First-principles data

Boltzmann equation in r²SCAN+rVV10 predicts that SrTh2N2F4 (I4/mmm) (temperature: 300) has an average lattice thermal conductivity at 300 K from the Boltzmann transport equation with r2SCAN of 7.62 W/(m·K).
Experiment gives GeO2 (P42/mnm) a thermal conductivity of 52.9 W/(m K) (film, 1100 nm, along c, 300 K, time-domain thermoreflectance). Boltzmann equation in r²SCAN gives rutile GeO2 (P42/mnm) (temperature: 300) an average lattice thermal conductivity at 300 K from the Boltzmann transport equation with r2SCAN of 46.71 W/(m·K).
Boltzmann equation in r²SCAN predicts that Ca2Mg2WSb2O12 (C2/m, monoclinic) (temperature: 300) has an average lattice thermal conductivity at 300 K from the Boltzmann transport equation with r2SCAN of 6.13 W/(m·K).
Boltzmann equation in r²SCAN predicts that RbLaO2 (R-3m) (temperature: 300) has an average lattice thermal conductivity at 300 K from the Boltzmann transport equation with r2SCAN of 4.43 W/(m·K) and an off-diagonal fraction κOD/κL at 300 K (BTE, r2SCAN) of 4 %.
Boltzmann equation in r²SCAN gives Cu6TaVSe8 (P-4m2, tetragonal) an average lattice thermal conductivity at 300 K from the Boltzmann transport equation with r2SCAN of 5.33 W/(m·K).
Boltzmann equation in r²SCAN gives GaWN3 (Cc) (temperature: 300, grain: 50) an average lattice thermal conductivity at 300 K from the Boltzmann transport equation with r2SCAN of 11.51 W/(m·K) and a r2SCAN lattice thermal conductivity at 300 K for a grain size of 50 nm of 5.1 W/(m·K).
Boltzmann equation in r²SCAN+rVV10 gives SrBi2S4 (Pnma) (temperature: 300) an average lattice thermal conductivity at 300 K from the Boltzmann transport equation with r2SCAN of 0.91 W/(m·K), a lowest principal lattice thermal conductivity at 300 K from the phonon Boltzmann equation with r2SCAN force constants of 0.63 W/(m·K), a r2SCAN Boltzmann-transport lattice thermal conductivity anisotropy (highest/lowest direction) at 300 K of 2.23, a mean fractional phonon linewidth ⟨Γ/ω⟩ at T = 300 K from vdW-corrected r²SCAN of 6.3 % and a relative coherence contribution to the lattice thermal conductivity at 300 K (dispersion-corrected r2SCAN) of 35 %.
Boltzmann equation in r²SCAN+rVV10 predicts that DyCl3 (C2/m, monoclinic) (temperature: 300) has an average lattice thermal conductivity at 300 K from the Boltzmann transport equation with r2SCAN of 0.93 W/(m·K), a lowest principal lattice thermal conductivity at 300 K from the phonon Boltzmann equation with r2SCAN force constants of 0.47 W/(m·K), a maximum-to-minimum directional phonon thermal conductivity ratio at 300 K from vdW-corrected r²SCAN of 2.5, a mean fractional phonon linewidth ⟨Γ/ω⟩ at T = 300 K from vdW-corrected r²SCAN of 4.6 % and an off-diagonal fraction κOD/κL at 300 K (BTE, r2SCAN) of 13 %.
Boltzmann equation in r²SCAN gives cubic LiZnSb (temperature: 300, grain: 50) an average lattice thermal conductivity at 300 K from the Boltzmann transport equation with r2SCAN of 5.60 W/(m·K) and a r2SCAN lattice thermal conductivity at 300 K for a grain size of 50 nm of 3.5 W/(m·K).
Boltzmann equation in r²SCAN predicts that Cu2CoAlO4 (P-3m1) (temperature: 300, grain: 20) has an average lattice thermal conductivity at 300 K from the Boltzmann transport equation with r2SCAN of 78.59 W/(m·K) and a r2SCAN lattice thermal conductivity at 300 K for a grain size of 20 nm of 15.9 W/(m·K).
Boltzmann equation in r²SCAN+rVV10 gives HfTiCl4 (Pmmn, orthorhombic) (temperature: 300) an average lattice thermal conductivity at 300 K from the Boltzmann transport equation with r2SCAN of 16.86 W/(m·K), a lowest principal lattice thermal conductivity at 300 K from the phonon Boltzmann equation with r2SCAN force constants of 1.33 W/(m·K), a r2SCAN Boltzmann-transport lattice thermal conductivity anisotropy (highest/lowest direction) at 300 K of 22.16, a mean fractional phonon linewidth at T = 300 K from r²SCAN Boltzmann transport calculations of 0.5 % and an off-diagonal fraction κOD/κL at 300 K (BTE, r2SCAN) of 0.0 %.
Boltzmann equation in r²SCAN+rVV10 gives Ba2GeSe4 (P21/m, monoclinic) (temperature: 300) an average lattice thermal conductivity at 300 K from the Boltzmann transport equation with r2SCAN of 0.66 W/(m·K), a lowest principal lattice thermal conductivity at 300 K from the phonon Boltzmann equation with r2SCAN force constants of 0.59 W/(m·K), a r2SCAN Boltzmann-transport lattice thermal conductivity anisotropy (highest/lowest direction) at 300 K of 1.26, a mean fractional phonon linewidth ⟨Γ/ω⟩ at T = 300 K from vdW-corrected r²SCAN of 4.0 % and a relative coherence contribution to the lattice thermal conductivity at 300 K (dispersion-corrected r2SCAN) of 20 %.
Boltzmann equation in r²SCAN gives NaAuO2 (C2/m, monoclinic) (temperature: 300) an average lattice thermal conductivity at 300 K from the Boltzmann transport equation with r2SCAN of 17.85 W/(m·K).
Boltzmann equation in r²SCAN predicts that Mg2VN3 (Cmc21, orthorhombic) (temperature: 300, grain: 20) has an average lattice thermal conductivity at 300 K from the Boltzmann transport equation with r2SCAN of 34.96 W/(m·K), a lowest principal lattice thermal conductivity at 300 K from the phonon Boltzmann equation with r2SCAN force constants of 31.54 W/(m·K), a r2SCAN Boltzmann-transport lattice thermal conductivity anisotropy (highest/lowest direction) at 300 K of 1.17, a mean fractional phonon linewidth at T = 300 K from r²SCAN Boltzmann transport calculations of 0.8 %, an off-diagonal fraction κOD/κL at 300 K (BTE, r2SCAN) of 1 % and a r2SCAN lattice thermal conductivity at 300 K for a grain size of 20 nm of 10.3 W/(m·K).
Boltzmann equation in r²SCAN+rVV10 predicts that Sn3Se2S4 (P-3m1, trigonal) (temperature: 300) has an average lattice thermal conductivity at 300 K from the Boltzmann transport equation with r2SCAN of 8.21 W/(m·K), a lowest principal lattice thermal conductivity at 300 K from the phonon Boltzmann equation with r2SCAN force constants of 0.48 W/(m·K), a maximum-to-minimum directional phonon thermal conductivity ratio at 300 K from vdW-corrected r²SCAN of 25.0, a mean fractional phonon linewidth ⟨Γ/ω⟩ at T = 300 K from vdW-corrected r²SCAN of 1.9 % and an off-diagonal fraction κOD/κL at 300 K (BTE, r2SCAN) of 2 %.
Boltzmann equation in r²SCAN gives Cs3CuGe4 (Pmmn, orthorhombic) (temperature: 300) an average lattice thermal conductivity at 300 K from the Boltzmann transport equation with r2SCAN of 0.53 W/(m·K).